{"formula": "Ni2In3", "sg": "#164", "case": "point defect Nb_Ni, 1 of 12 replaced", "xc": "AM05", "density of states within about 0.4 eV of the Fermi level [states/eV per atom]": 0.450}
{"formula": "YCu2Al3", "sg": "P6/mmm", "case": "Hf substituting for Y, 1 in 6", "xc": "DFT (PBEsol)", "substitution energy [eV]": 1.4}
{"formula": "SrLa2", "sg": "#164", "case": "(10-11)-oriented surface, film 12.4 angstroms in thickness", "xc": "r2SCAN+D4", "surface energy [J/m2]": 0.6}
{"formula": "hexagonal GaP", "lab value": "GaP (wurtzite, P63mc): band gap 2.13 eV (nanostructure, 4 K)", "xc": "HSE06@PBE", "computed band gap [eV]": 2.1}
{"formula": "Ag2MnF6", "sg": "C2/m", "case": "O substituting for F (site 2 of 2), 16.7% O", "xc": "DFT (r2SCAN)", "computed widest gap near the Fermi level [eV]": 0.667, "computed gap between filled and empty levels [eV]": 0.301}
{"formula": "Y6In2CO", "sg": "#225", "case": "point defect C_i×, 30-atom supercell", "xc": "DFT (PBEsol)", "density of states within about 0.4 eV of the Fermi level [states/eV per atom]": 0.394}
{"formula": "Ba2OsInO6", "sg": "#225", "case": "point defect Va_In×, 40-atom supercell", "xc": "DFT (r2SCAN)", "remark": "not the ground state", "net spin moment of the cell [μB]": 9, "largest spin moment on one atom [μB]": 1.608}
{"formula": "Ti2V3Fe", "sg": "#166", "xc": "HSE12", "elastic constant C33 [GPa]": 353.4, "elastic constant C44 [GPa]": 96.39, "Poisson's ratio (Hill average)": 0.313}
{"formula": "InCoTiS3", "sg": "P21/m", "case": "neutral In-on-Co antisite, 36-atom cell", "xc": "hybrid DFT (HSE06)", "net spin moment of the cell [μB]": 8, "largest spin moment on one atom [μB]": 2.058}
{"formula": "PdAuSnSb", "sg": "#156", "case": "(11-20)-oriented surface, film 6.3 angstroms in thickness", "xc": "N12", "surface energy [J/m2]": 0.7}
{"formula": "Sc3Ir2Ni", "sg": "#164", "case": "point defect Pd_Ir (site 2 of 3), 1 of 12 replaced", "xc": "r2SCAN+rVV10", "substitution energy [eV]": 0.3}
{"formula": "SrRhZn", "case": "thin film exposing the (100) face, about 9 Å thick, orientation given in the ordered crystal's axes, with cobalt in place of the outermost rhodium", "xc": "HSE12s", "remark": "doubtful", "density of states within about 0.2 eV of the Fermi level [states/eV per atom]": 0.622}
{"formula": "Pt5In", "sg": "#12", "case": "(100)-oriented surface, film 9.2 angstroms in thickness", "xc": "hybrid DFT (HSE06)", "computed band gap [eV]": 0.0}
{"formula": "AuCuInSn3", "sg": "P3m1", "case": "neutral Au vacancy (next to 1 Au, 1 Cu and 6 Sn), 36-atom cell, from the pure elements", "xc": "BEEF-vdW", "remark": "doubtful: it includes the strain energy of another functional's geometry", "defect formation energy [eV]": 0.3}
{"formula": "CoNiB", "sg": "#43", "xc": "PET-OMat-S (machine-learned potential)", "lowest optical phonon at the zone centre (negative if imaginary) [cm⁻¹]": 92.22}
{"formula": "ordered ScSe0.5S0.5", "sg": "#194", "case": "point defect Br_Se, 1 of 8 replaced", "xc": "PET-MAD-S 1.6 (machine-learned potential)", "substitution energy [eV]": 1.1}